chalcopyrite AgAlSe2; r2SCAN; a-axis lattice constant: 6.002 angstrom; lattice constant c: 10.917 angstrom; vs lab value: a = 5.974 Å (powder X-ray diffraction)
zircon-type ScPO4 [I41/amd]; BEEF-vdW; a-axis lattice constant: 6.680 angstrom; lattice constant c: 5.833 angstrom; vs lab value: a = 6.578, c = 5.79 Å (tetragonal)